Simulation summary

crystal  space group  case  observed  theory  remark  result
aluminum gallium nitride (Al2GaN3)  No. 139  -  -  PET-OMat-S (machine-learned potential)  -  average volume per atom 8.9 Å^3/atom
MoTe4Br  -  2D form, in-plane uniaxial ε = +2%, ⊥ shortest lattice translation  -  HSE06@PBE  -  valence band maximum below the vacuum level 5.25 eV
CrVCN  No. 8  -  -  revTPSS  not the ground state; doubtful: it includes the strain energy of another functional's geometry  ΔH_f -0.47 eV/atom
scandium cobalt carbide (Sc3CoC4)  No. 71  -1% axial strain in the [100] direction  -  r2SCAN meta-GGA  -  D(E) averaged from about 0.2 eV below to about 0.2 eV above E_F 0.346 states/eV per atom; strain energy per atom 0.989 meV/atom; stress along the uniaxial loading direction (positive for tension) -2.664 GPa
InBiSb4Se6Te3  -  2D form, both in-plane lattice constants changed by +2.4%  -  r2SCAN+D4  doubtful  valence band maximum below the vacuum level 5.66 eV
LiGe3P3  No. 26  -  -  SevenNet-l3i5 (machine-learned potential)  -  Hill shear modulus 17.34 GPa; VRH Young's modulus 43.78 GPa; VRH Poisson's ratio 0.263; longitudinal sound velocity v_l (polycrystalline) 3.858 km s⁻¹; aggregate shear-wave velocity V_S 2.189 km s⁻¹; θ_D^el 263.3 K
Zn2RuPt  P4/mmm  at 2 GPa  -  vdW-DF-cx  -  D(E) averaged from about 0.2 eV below to about 0.2 eV above E_F 0.835 states/eV per atom
FePtNi6 intermetallic  No. 123  ε_biax = +1% in the (110) plane, all other strains zero  -  EAM (force field)  -  strain energy per atom 2.883 meV/atom; mean biaxial stress (tension positive) 4.015 GPa
chalcopyrite CuGaTe2  I-42d  +0.8% biaxial strain in the (001) plane  -  GGA-PBE  without LO-TO splitting  highest-frequency Γ mode without LO–TO splitting 192 cm^-1
B2 PtTi  Pm-3m  -  volume = 16.26 Å³/atom (diffraction)  r2SCAN meta-GGA  -  average volume per atom 15.8 Å^3/atom
Mg3Cd4HgSe8  Pm  -2% biaxial strain in the (010) plane  -  revPBE+D3  -  electron band mass 0.12 m_e
PbSrTa2O6  P4/mmm  +1.5% biaxial strain in the (110) plane, other dimensions held  -  r2SCAN meta-GGA  doubtful  strain energy per atom 7.923 meV/atom
H4NF  P63mc  -0.5% biaxial strain in the (0001) plane  -  r2SCAN meta-GGA  -  calculated direct band gap 6.822 eV
SnBiSbSe4  No. 160  under uniaxial strain of +2% in the [0001] direction, other dimensions fixed  -  WC  -  D(E) averaged from about 0.2 eV below to about 0.2 eV above E_F 0.387 states/eV per atom
barium yttrium tantalum fluoride (Ba2YTaF12)  No. 21  -  -  AM05  doubtful  electron band mass 7.10 m_e
lead titanium manganese oxide (Pb2TiMnO6)  No. 123  -1.6% axial strain in the [110] direction  -  DFT-LDA  -  D(E) averaged from about 0.2 eV below to about 0.2 eV above E_F 0.153 states/eV per atom; spin polarization near E_F 81.37 %; largest local magnetic moment (spin contribution) 2.534 μ_B; strain energy per atom 2.583 meV/atom; stress along the uniaxial loading direction (positive for tension) -4.436 GPa